InHF2 in P4/mmm, O substituting for F, 25% O by WC → calculated largest energy gap near the Fermi level 0.331 eV, calculated occupied-unoccupied gap 0.000 eV
Ni in Fm-3m, (111) surface, 6.0 Å film by PET-OMat-S (machine-learned potential) → surface energy σ 2.06 J/m²; vs observed: Ni (Fm-3m): mean surface energy 1.86 J/m² (in ultra high vacuum or helium)
PtAs2 in Pa-3 by PET-OMAD-S (machine-learned potential) → heat of formation -0.52 eV/atom; vs observed: formation enthalpy -176 kJ/mol (give or take 0.051, at 298 K, from decomposition pressures by torsion effusion)
C40 VSi2, (0001) slab, 6.3 Å film by PBEsol → E_vac − EF 4.21 eV; vs observed: VSi2 (P6222): work function 3.2 eV (298 K)
LaYAlGaO6 in R3, No. 146, zinc atom occupying an aluminum lattice site (Zn_Al), 1 in 4 by PBE → substitutional energy 6.05 eV
SnS2, chlorine atom occupying a sulfur lattice site (Cl_S) in a sheet, 1 in 24 by PBE → E_vac − EF 5.26 eV
Pt2SiGe in Pmc21, (010) surface, 12.2 Å film by PBE → surface energy σ 1.60 J/m²
Co2Cr3FeO8 in R-3m, No. 166 by rigid-ion Morse (force field) (remark: not the ground state) → average volume per atom 10.5 Å³/atom
TaTe4 in P4/mcc, No. 124, (110) slab, 13.8 Å film by LDA → E_vac − EF 4.07 eV
Zr2Si in I4/mcm, No. 140, aluminum atom occupying a silicon lattice site (Al_Si), 1 in 8 by PBEsol → density of states N(E) averaged over approximately EF ± 0.4 eV 0.630 states/eV per atom
D019 Fe3Ga by r2SCAN → magnetic moment 1.77 Bohr magnetons per atom
zinc-blende ScN in F-43m by GW (G0W0@PBE) → calculated energy gap 3.37 eV; vs observed: ScN (Fm-3m): band gap 0.9 eV